Crystal, Space group, Case, expt., Method, Volume [Å³ per atom]
AgInO, "P4/mmm, No. 123", -, -, WC, 17.1
27R-carborundum, -, "(0001) biaxial strain, ε = -1%", "unstrained SiC (27-layer polytype, R3m): volume 10.34 Å³/atom (diffraction)", PET-OMat-S (machine-learned potential), 10.3